First-principles data

According to r2SCAN meta-GGA, monoclinic SrLaFeRuO6 (P21) has a volume of 12.1 Å³/atom.

At the r2SCAN meta-GGA level, Cu4O (P2/m) shows a volume of 11.2 Å³/atom.

At the r2SCAN meta-GGA level, orthorhombic Ce2ReN3 (Immm) shows a volume of 14.1 Å³/atom.

At the r2SCAN meta-GGA level, monoclinic NbO2F (C2/c) shows a volume of 13.6 Å³/atom.

According to r2SCAN meta-GGA, hexagonal Gd2O3 (P-3m1) has a volume of 14.2 Å³/atom. In the lab, Gd2O3 (Ia-3) shows a volume of 15.80 Å³/atom (293 K, diffraction).

At the r2SCAN+U level, monoclinic Fe3O4 (C2/m) shows a volume of 10.8 Å³/atom. In the lab, Fe3O4 (Fd-3m) shows a volume of 10.56 Å³/atom (diffraction).

At the r2SCAN meta-GGA level, Ga4O3 (C2/m) shows a volume of 13.2 Å³/atom.

At the r2SCAN+rVV10 level, triclinic BaFe2GeSe6 (P1) shows a volume of 25.7 Å³/atom.

At the r2SCAN+rVV10 level, Zr2OSe3 (R-3m) shows a volume of 21.7 Å³/atom.

At the r2SCAN+U level, Mn2V2O7 (Fdd2) shows a volume of 13.2 Å³/atom. In experiments on Mn2V2O7 (C2/m), the volume is 12.85 Å³/atom (diffraction).

At the r2SCAN meta-GGA level, triclinic SrAlO2F (P1) shows a volume of 14.4 Å³/atom.

According to r2SCAN meta-GGA, monoclinic LiBe4P3 (Cm) has a volume of 13.5 Å³/atom.

According to r2SCAN meta-GGA, Bi3TaO8 (P-1) has a volume of 14.4 Å³/atom.

At the r2SCAN meta-GGA level, monoclinic CuGaO3 (C2/m) shows a volume of 10.7 Å³/atom.

At the r2SCAN meta-GGA level, cubic Th3Pt4Sb4 (P-43m) shows a volume of 27.9 Å³/atom.

At the r2SCAN meta-GGA level, orthorhombic Zr2RuIrB4 (Pmn21) shows a volume of 11.5 Å³/atom.

At the r2SCAN meta-GGA level, Ti7Si3 (P63mc) shows a volume of 16.1 Å³/atom.

At the r2SCAN meta-GGA level, tetragonal NdMn2GeSi (I4mm) shows a volume of 18.4 Å³/atom.

At the r2SCAN meta-GGA level, tetragonal LaNbSn2 (I41/amd) shows a volume of 27.3 Å³/atom.

According to r2SCAN+rVV10, monoclinic Ni12OsTa7Te12 (P2/m) has a volume of 19.5 Å³/atom.

At the r2SCANh level, orthorhombic Li2GeO3 (Cmc21) shows a volume of 10.5 Å³/atom. As measured, it has a volume of 10.66 Å³/atom (diffraction).

At the r2SCAN meta-GGA level, Mg3MoN4 (P-1) shows a volume of 10.3 Å³/atom.

According to r2SCAN meta-GGA, monoclinic MoCo3Ni3 (P21/m) has a volume of 11.2 Å³/atom.

According to r2SCAN+U+rVV10, triclinic MnCrF7 (P-1) has a volume of 11.3 Å³/atom.

According to HSE06 hybrid DFT, rhombohedral La4Ti2ReO12 (R-3) has a volume of 12.4 Å³/atom.

At the r2SCAN meta-GGA level, trigonal ZnBeMo2N4 (P3m1) shows a volume of 9.6 Å³/atom.

At the r2SCAN meta-GGA level, Ti3Mn2CuO (Imm2) shows a volume of 12.9 Å³/atom.

At the r2SCAN+rVV10 level, monoclinic Ba2YBiO6 (C2/m) shows a volume of 15.7 Å³/atom. When Ba2YBiO6 (Fm-3m) is measured, the volume is 15.73 Å³/atom (diffraction).

At the r2SCAN meta-GGA level, Cu2Be2GeO5 (Cc) shows a volume of 10.2 Å³/atom.

At the r2SCAN+rVV10 level, triclinic BiNbSbSe6 (P-1) shows a volume of 28.5 Å³/atom.

According to r2SCAN+rVV10, orthorhombic GeRu2O7 (C2221) has a volume of 10.1 Å³/atom.

According to r2SCAN meta-GGA, orthorhombic Mo5N4 (Pmm2) has a volume of 10.7 Å³/atom.